[r2SCAN+rVV10] wurtzite AlN co-doped with Mg on 8.33% of cation sites and O on 8.33% of anion sites, σ = 0, single SQS configuration, Al₄₄Mg₄N₄₄O₄ (remark: not checked against measurements): unit-cell parameter a = 3.119 Å, lattice constant c = 4.981 Å
[r2SCAN+rVV10] polar Pca2₁ HfO₂ with cation-site fractions of 12.5% Y and 12.5% Nb, σ = 0, single SQS configuration, Hf₂₄Y₄Nb₄O₆₄ (remark: not checked against measurements): unit-cell parameter a = 5.251 Å, unit-cell parameter b = 5.041 Å, lattice constant c = 5.070 Å
[r²SCAN] AgAuCd₂ (No. 225) (remark: the lattice has imaginary phonons at 295 K in one or more functionals): a-axis lattice constant = 6.692 Å; vs measured: a = 6.646 Å (diffraction)
[LDA] gallium-doped AlN, hexagonal BN-like polymorph with planarity enforced, 83.3% cation-site doping, σ = 0, single SQS configuration, Ga₄₀Al₈N₄₈: unit-cell parameter a = 3.277 Å, lattice constant c = 4.586 Å